## ReUB3 (P63/mmc), +0.8% axial strain in the [11-20] direction
PBEsol results
volume per atom: 11.2 Å³ per atom
observed: unstrained ReUB3 (P63/mmc): volume = 11.40 Å³/atom (diffraction)

## CSe2 (Pbcn), at 2 GPa
HSE06+D3 results
volume per atom: 25.9 Å³ per atom

## TaKO3 (Cmmm)
r²SCAN results
volume per atom: 13.4 Å³ per atom
observed: TaKO3 (Pm-3m): volume = 12.69 Å³/atom (298 K, diffraction)

## Ir3Ti4 (R-3)
PBEsol results
volume per atom: 14.6 Å³ per atom